Computed values

trigonal Zr2HfC3 (space group P-3m1), same cell size and shape as Zr2TiC3 by rev-vdW-DF2 -> density of states within about 0.2 eV of the Fermi level 0.142 states/eV per atom
hcp cadmium metal, at p = 1 GPa by PBE+D4 -> density of states within about 0.2 eV of the Fermi level 0.292 states/eV per atom
cubic VRuSi (space group F-43m) by rev-vdW-DF2 -> density of states within about 0.2 eV of the Fermi level 1.551 states/eV per atom, mean Fermi velocity 2.310 10⁵ m/s
cubic rhenium trioxide by rev-vdW-DF2 (remark: doubtful) -> density of states within about 0.2 eV of the Fermi level 0.231 states/eV per atom
hexagonal TiTaN2 (space group P-6m2) by DFT (PBE) -> density of states within about 0.2 eV of the Fermi level 0.460 states/eV per atom, mean Fermi velocity 3.737 10⁵ m/s
cubic LiIn (space group Pm-3m), same cell size and shape as LiAg by DFT (PBEsol) -> density of states within about 0.2 eV of the Fermi level 0.223 states/eV per atom, mean Fermi velocity 13.23 10⁵ m/s, Drude plasma energy (mean over directions) 8.367 eV, resistivity times mean free path, ρλ (mean over directions) 9.704 10⁻¹⁶ Ω m²
CaF2-type nickel disilicide, ε_[001] = -1.5%, uniaxial by DFT (r2SCAN) -> density of states within about 0.2 eV of the Fermi level 0.270 states/eV per atom, mean Fermi velocity 6.597 10⁵ m/s, Drude plasma energy (mean over directions) 5.315 eV, Drude plasma energy (in the basal plane) 5.393 eV, Drude plasma energy (along c) 5.155 eV, resistivity times mean free path, ρλ (mean over directions) 14.05 10⁻¹⁶ Ω m² [experiment: unstrained NiSi2 (Fm-3m): plasma energy 4.6 eV (Drude fit to optical constants); unstrained NiSi2 (Fm-3m): plasma energy 4.6 eV]
rock salt lanthanum arsenide (space group Fm-3m) by DFT (PBEsol) (remark: doubtful) -> density of states within about 0.2 eV of the Fermi level 0.113 states/eV per atom
Al2Cu (space group Immm) by rVV10 -> density of states within about 0.2 eV of the Fermi level 0.346 states/eV per atom, mean Fermi velocity 10.85 10⁵ m/s
tetragonal RuCoSi2 (space group P4/mmm) by DFT (PBEsol) -> density of states within about 0.2 eV of the Fermi level 0.457 states/eV per atom, mean Fermi velocity 3.869 10⁵ m/s, shear modulus (Hill average) 89.83 GPa, Young's modulus (Hill average) 241.2 GPa, elastic constant C11 392.7 GPa, elastic constant C12 203.7 GPa
tetragonal HfZrCO (space group P4/mmm), same cell size and shape as HfZrCN by PBE+SOC -> density of states within about 0.2 eV of the Fermi level 0.349 states/eV per atom, mean Fermi velocity 7.598 10⁵ m/s
β-brass (CuZn) (space group Pm-3m), -1% biaxial strain in the (111) plane by DFT (LDA) -> density of states within about 0.2 eV of the Fermi level 0.241 states/eV per atom, mean Fermi velocity 13.52 10⁵ m/s, Drude plasma energy (mean over directions) 9.842 eV, Drude plasma energy (in the basal plane) 9.854 eV, Drude plasma energy (along c) 9.818 eV, resistivity times mean free path, ρλ (mean over directions) 6.970 10⁻¹⁶ Ω m²
alpha-TiPt, same cell size and shape as MoPt by WC -> density of states within about 0.2 eV of the Fermi level 0.987 states/eV per atom, mean Fermi velocity 3.327 10⁵ m/s
CsCl-type VRu, shear strain of +1.8% between the [001] and [110] directions by TPSS -> density of states within about 0.2 eV of the Fermi level 1.562 states/eV per atom, mean Fermi velocity 3.091 10⁵ m/s, energy relative to the unstrained cell 1.625 meV/atom, shear stress 2.096 GPa
fluorite-type cobalt disilicide, at p = 8 GPa by DFT (PBEsol) -> density of states within about 0.2 eV of the Fermi level 0.324 states/eV per atom, mean Fermi velocity 7.736 10⁵ m/s, Drude plasma energy (mean over directions) 6.612 eV, resistivity times mean free path, ρλ (mean over directions) 9.021 10⁻¹⁶ Ω m² [experiment: CoSi2 (Fm-3m) at ambient pressure: plasma energy 5.8 eV (optical)]
B20 PtAl by DFT (PBEsol) -> density of states within about 0.2 eV of the Fermi level 0.210 states/eV per atom, shear modulus (Hill average) 81.09 GPa, Young's modulus (Hill average) 214.8 GPa, elastic constant C11 319.7 GPa, elastic constant C12 145.7 GPa, elastic constant C44 77.37 GPa
hexagonal SrCuP (space group P63/mmc), same cell size and shape as CaCuP by DFT (PBE) (remark: doubtful) -> density of states within about 0.2 eV of the Fermi level 0.057 states/eV per atom
tetragonal Ge2SiC (space group P-4m2), -3% equibiaxial strain in (001) by DFT (LDA) -> density of states within about 0.2 eV of the Fermi level 0.087 states/eV per atom
rhombohedral PtAg (space group R-3m), same cell size and shape as PtCu by DFT (r2SCAN) -> density of states within about 0.2 eV of the Fermi level 0.333 states/eV per atom, mean Fermi velocity 9.282 10⁵ m/s
CsCl-type TiRu, at p = 4.5 GPa by DFT (PBEsol) -> density of states within about 0.2 eV of the Fermi level 0.252 states/eV per atom, mean Fermi velocity 7.502 10⁵ m/s, Drude plasma energy (mean over directions) 5.120 eV, resistivity times mean free path, ρλ (mean over directions) 13.93 10⁻¹⁶ Ω m²
α-tungsten carbide, biaxially strained by +3% in the (0001) plane, cell otherwise fixed by DFT (PBEsol) -> density of states within about 0.2 eV of the Fermi level 0.166 states/eV per atom, mean Fermi velocity 4.998 10⁵ m/s, Drude plasma energy (mean over directions) 3.264 eV, Drude plasma energy (in the basal plane) 3.475 eV, Drude plasma energy (along c) 2.795 eV, resistivity times mean free path, ρλ (mean over directions) 24.32 10⁻¹⁶ Ω m²
Be (space group P63/mmc) by RPBE -> density of states within about 0.2 eV of the Fermi level 0.059 states/eV per atom
C15 SrIr2 by DFT (PBE) -> density of states within about 0.2 eV of the Fermi level 1.050 states/eV per atom
CsCl-type CaTl (space group Pm-3m) by optB88-vdW -> density of states within about 0.2 eV of the Fermi level 0.494 states/eV per atom, mean Fermi velocity 9.126 10⁵ m/s
Ta3HfC4 (space group I4/mmm), on the lattice of Ta3NbC4 by DFT (PBE) -> density of states within about 0.2 eV of the Fermi level 0.277 states/eV per atom
orthorhombic barium monogermanide (BaGe) (space group Cmcm) by DFT (r2SCAN) -> density of states within about 0.2 eV of the Fermi level 0.241 states/eV per atom
cubic SbB3N4 (space group P-43m) by DFT (PBE) -> density of states within about 0.2 eV of the Fermi level 0.372 states/eV per atom
γ-titanium aluminide, ε_[110] = -1.6%, uniaxial by DFT (PBEsol) -> density of states within about 0.2 eV of the Fermi level 0.912 states/eV per atom, mean Fermi velocity 3.695 10⁵ m/s, Drude plasma energy (mean over directions) 5.006 eV, resistivity times mean free path, ρλ (mean over directions) 8.417 10⁻¹⁶ Ω m², energy relative to the unstrained cell 1.249 meV/atom, uniaxial stress, positive in tension -1.535 GPa
diamond-cubic Ge (space group Fd-3m) by PW91 (remark: doubtful) -> density of states within about 0.2 eV of the Fermi level 0.028 states/eV per atom
hcp hafnium, +1% equibiaxial strain in (0001) by DFT (PBEsol) -> density of states within about 0.2 eV of the Fermi level 0.782 states/eV per atom, mean Fermi velocity 4.023 10⁵ m/s, Drude plasma energy (mean over directions) 4.298 eV, Drude plasma energy (in the basal plane) 4.268 eV, Drude plasma energy (along c) 4.357 eV, resistivity times mean free path, ρλ (mean over directions) 13.28 10⁻¹⁶ Ω m²
InAuPdSb (space group P3m1) by PW91 -> density of states within about 0.2 eV of the Fermi level 0.364 states/eV per atom, mean Fermi velocity 8.243 10⁵ m/s
cubic LuTl3 (space group Pm-3m), same cell size and shape as LuIn3 by WC (remark: doubtful) -> density of states within about 0.2 eV of the Fermi level 0.381 states/eV per atom, mean Fermi velocity 8.336 10⁵ m/s